Calculated properties

Q: What does HSE06+D3 give for Ba3Sc2O5Cl2 [I4/mmm]?
A: The volume is 17.5 Å³/atom.

Task: estimate the r²SCANh result for LiBO2 [I-42d].
Answer: volume 7.1 Å³/atom
Experiment gives LiBO2 (P21/c) a volume of 9.26 Å³/atom (diffraction).

Q: What does r2SCAN give for HfSi2O6 [C2/c]?
A: The volume is 13.1 Å³/atom.

Task: estimate the r2SCAN result for orthorhombic perovskite NaSbO3.
Answer: volume 11.3 Å³/atom
Experiment gives it a volume of 11.21 Å³/atom (diffraction).

Task: estimate the r²SCAN+rVV10 result for CaSb2Te4 [R-3m].
Answer: volume 32.9 Å³/atom

Task: estimate the r2SCAN result for Tb2Hf2O5Se2 [I4/mmm].
Answer: volume 17.2 Å³/atom

Q: What does r2SCAN give for Ca3PtZn2 [Pnma]?
A: The volume is 25.9 Å³/atom.

Q: What does r²SCAN+U give for CrTaO4 [P2/c]?
A: The volume is 10.7 Å³/atom.

Task: estimate the r2SCAN result for Y3In4 [R-3].
Answer: volume 26.2 Å³/atom

Task: estimate the rev-vdW-DF2 result for Bi3AsTe3S3 [R3m].
Answer: volume 28.6 Å³/atom

Task: estimate the r2SCAN result for Hf2AlC MAX phase [P63/mmc].
Answer: volume 16.5 Å³/atom

Q: What does r2SCAN give for Sc5GeSe5 [C2/m]?
A: The volume is 22.1 Å³/atom.

Q: What does HSE06 give for LuSnSbO6 [P312]?
A: The volume is 12.7 Å³/atom.

Q: What does r2SCAN give for HfN [P6_3/mmc]?
A: The volume is 11.6 Å³/atom.
When HfN (Fm-3m) is measured, the volume is 11.53 Å³/atom (diffraction).

Task: estimate the r2SCAN result for Sc3TiN4 [Pm-3m].
Answer: volume 10.8 Å³/atom

Q: What does rev-vdW-DF2 give for Y2N [R-3m]?
A: The volume is 20.6 Å³/atom.

Q: What does r²SCAN+rVV10 give for YAl3Cl12 [P3_112]?
A: The volume is 29.6 Å³/atom.

Task: estimate the PBEsol result for Sc2NiGe [P2_1/m].
Answer: volume 17.4 Å³/atom

Q: What does r2SCAN give for AlSiTe [R-3m]?
A: The volume is 28.0 Å³/atom.

Task: estimate the r2SCAN result for Ti4BN2 [Cmcm].
Answer: volume 11.1 Å³/atom

Q: What does r2SCAN give for Bi2Al4O9 [Pbam]?
A: The volume is 11.9 Å³/atom.
In the lab, Bi2Al4O9 (Pbam) shows a volume of 11.91 Å³/atom (diffraction).

Task: estimate the r²SCANh result for MgHgSnSiP4 [I-4].
Answer: volume 22.9 Å³/atom

Task: estimate the r2SCAN result for Na3Pd4Ge4 [I-43m].
Answer: volume 20.2 Å³/atom

Task: estimate the r2SCAN result for FeCoAl4 [P4/mmm].
Answer: volume 12.7 Å³/atom